Computed values

G0W0@r²SCAN, before the exciton run on ZnGa2GeP4 in I-42m, no. 121 finished: calculated Eg (G0W0, no excitonic correction) = 2.17 eV
r²SCAN+rVV10 run on SrCdSiS4 in I-4, no. 82 finished: calculated band gap Eg = 2.67 eV [observed: SrCdSiS4 (orthorhombic layered, Ama2): band gap 3.61 eV (powder, UV-vis-NIR diffuse reflectance)]
DFT (r2SCAN) run on TlV8Se14S2 in Pm finished: mean atomic volume = 25.9 A^3/atom
DFT (r2SCAN) run on NaMnSi2O6 clinopyroxene finished: bulk elastic modulus = 130 GPa
DFT (r2SCAN) run on Ba2ScGaSnO3 in P4/nmm, no. 129 finished: mean atomic volume = 19.9 A^3/atom
r²SCAN+rVV10 run on NiPd7In2Al2 in Pm, no. 6 finished: G = 49 GPa, modulus of elasticity in tension = 133 GPa
hybrid DFT (HSE06) run on Ba2CdSeO6 in Fm-3m, no. 225 finished: E_form = -1.73 eV atom⁻¹
DFT (r2SCAN) run on Hf2Ta4Rh5Ir2Sb7 in P1, neutral Rh vacancy, Rh-rich finished: energy of formation = 3.38 eV
DFT (r2SCAN) run on Fe3Pt in P4/mmm finished: mean atomic volume = 12.9 A^3/atom [observed: Fe3Pt (Pm-3m): volume 14.49 Å³/atom (diffraction)]
r²SCAN+rVV10 run on Na4Li3Ba8AgTe8F8 in P-42m, no. 111 finished: modulus of elasticity in tension = 53 GPa
hybrid DFT (HSE06) run on Pr3Al3V2O12 in Ia-3d, no. 230 finished: mean atomic volume = 12.2 A^3/atom
hybrid DFT (HSE06) run on Mg2Be6Te3Se5 in P1, no. 1 finished: Nv*K* for holes (HSE06) = 1.1, HSE06 hole effective mass along the lightest direction = 0.36 m_e, HSE06 hole effective mass along the heaviest direction = 1.32 m_e, minimum vertical separation between the two highest valence bands near the VBM (HSE06) = 0.04 eV, assured hole Fermi surface complexity factor (HSE06) = 1.1, assured DOS mass md* for holes from HSE06 = 0.66 m_e
DFT (r2SCAN) run on Fe2GaB2 in Cmmm, no. 65 finished: max. atomic moment = 1.57 μ_B, Js = 0.77 T, modulus of the electron spin polarization P(EF) = 37 %, energy change from FM to the most stable non-FM ordering = 6 meV per magnetic atom
DFT (r2SCAN) run on Ni7Si16H in R3m, no. 160, no spin finished: density = 4.60 g/cm^3, cohesive energy = 4.77 eV atom⁻¹, electronic density of states at the Fermi level N(EF) = 0.269 per eV per atom
r²SCAN+rVV10 run on TlAgHg2S4 in Pmn21, no. 31 finished: G = 12 GPa, modulus of elasticity in tension = 34 GPa
DFT (r2SCAN) run on Gd2S3 in Pnma, no. 62 finished: G = 43 GPa, modulus of elasticity in tension = 110 GPa